DFT results

tetragonal CsKRb2Mg4Sb4 (I4mm, #107); vdW-DF3-opt1; volume 32.9 Å³ per atom
hexagonal OsB (osmium monoboride) (P-6m2, #187); HSE06 hybrid DFT; volume 10.2 Å³ per atom
Rh3Cd2Sb (P-3m1); HSE12s+SOC; volume 16.1 Å³ per atom
rhombohedral Cu2TeI6 (R-3, #148); rVV10; volume 35.7 Å³ per atom
cubic PdV (Pm-3m, #221); r2SCAN+rVV10; volume 14.8 Å³ per atom
rhombohedral Ba2SrV2O8 (R-3m, #166); OFR2; volume 15.1 Å³ per atom
rhombohedral PbZrO3 (R3m); DFT (PBEsol) (remark: doubtful: two programs disagree under PBEsol); volume 14.5 Å³ per atom [experiment: PbZrO3 (Pbam): volume 14.27 Å³/atom (100 K, diffraction)]
CsCl-type CoZr; DFT (PBEsol) (remark: not the ground state); volume 15.5 Å³ per atom [experiment: volume 16.29 Å³/atom (diffraction)]